{"compound": "strontium chromium carbide SrCr2C2", "space_group": "No. 139", "method": "GGA-PBEsol", "formation enthalpy [eV per atom]": -0.03}
{"compound": "platinum selenide PtSe", "space_group": "No. 131", "method": "GGA-PBEsol", "average DOS within approximately ±0.2 eV of the Fermi level [states/eV per atom]": 0.175, "mean Fermi velocity ⟨vF⟩ [10⁵ m/s]": 2.158, "G_VRH [GPa]": 23.07, "Hill-averaged Young's modulus [GPa]": 65.06, "elastic modulus C11 [GPa]": 164.1, "elastic modulus C12 [GPa]": 57.03}
{"compound": "intermetallic V3Zn6Al2Ga", "space_group": "No. 12", "method": "r²SCAN", "average DOS within approximately ±0.4 eV of the Fermi level [states/eV per atom]": 0.332, "frequency of the highest optical mode at Γ in the computed cell [cm-1]": 355.3, "VZn2Ga–VZn2Al mixing energy (P4/mmm endmembers as reference) [meV/atom]": 0.810}
{"compound": "titanium fluoride TiF", "space_group": "No. 166", "system": "+2% equibiaxial strain in (0001), other strain components zero", "method": "LDA", "remark": "doubtful: the average over energy may be far from the value at the Fermi level itself, and can even change the other way", "average DOS within approximately ±0.2 eV of the Fermi level [states/eV per atom]": 0.407, "mean Fermi velocity ⟨vF⟩ [10⁵ m/s]": 1.219}
{"compound": "FIO2", "space_group": "No. 9", "system": "(010) biaxial strain, ε = +2%", "method": "HSE06+D3(BJ)", "remark": "doubtful: it relaxed to a cell whose proportions differ from the given one's by over 8%", "calculated smallest direct gap [eV]": 4.412, "energy difference ΔE with respect to the unstrained lattice [meV/atom]": 1.521, "average in-plane stress (tensile positive) [GPa]": 0.708}
{"compound": "Na2MoBr6", "space_group": "R-3", "system": "-3% uniaxial strain along [11-20]", "method": "rVV10", "calculated energy band gap [eV]": 0.00}
{"compound": "LaTaO4", "space_group": "I41/amd", "method": "r²SCAN", "formation enthalpy [eV per atom]": -3.46}
{"compound": "cesium telluride Cs2Te5", "space_group": "No. 12", "method": "r²SCAN", "remark": "without LO-TO splitting", "highest-frequency Γ mode without LO–TO splitting [cm-1]": 172}
{"compound": "CHf2S", "space_group": "No. 166", "system": "lattice fixed to that of Hf2CSe", "method": "HSE06", "average DOS within approximately ±0.2 eV of the Fermi level [states/eV per atom]": 0.267, "mean Fermi velocity ⟨vF⟩ [10⁵ m/s]": 4.029}
{"compound": "SnGe7C2", "space_group": "I-4m2", "system": "+2% biaxial strain in the (100) plane, other dimensions held", "method": "HSE06", "calculated energy band gap [eV]": 0.00}
{"compound": "gamma-Ni2O4Si", "system": "(111) biaxial strain, ε = +1.5%", "method": "r²SCAN", "remark": "without LO-TO splitting", "highest-frequency Γ mode without LO–TO splitting [cm-1]": 821, "experiment": "unstrained Ni2O4Si (Fd-3m): highest zone-centre phonon = 848 cm⁻¹ (Raman)"}
{"compound": "strontium bismuth oxide Sr4Bi2O", "space_group": "No. 107", "method": "DD-RSH-CAM+SOC", "calculated energy band gap [eV]": 1.01}
{"compound": "hafnium tin sulfide Hf2SnS6", "space_group": "No. 12", "method": "rVV10", "mean atomic volume [Å^3/atom]": 23.2}
{"compound": "LiVTe2", "space_group": "P63/mmc", "method": "r²SCAN", "softest optical mode frequency at q = 0 (negative if unstable) [cm-1]": 35.95}
{"compound": "SrCuIn", "space_group": "C2/m", "method": "PET-OMat-S (machine-learned potential)", "softest optical mode frequency at q = 0 (negative if unstable) [cm-1]": 79.95}
{"compound": "PtIr2", "space_group": "P-3m1", "method": "OFR2", "average DOS within approximately ±0.2 eV of the Fermi level [states/eV per atom]": 1.158, "mean Fermi velocity ⟨vF⟩ [10⁵ m/s]": 4.792}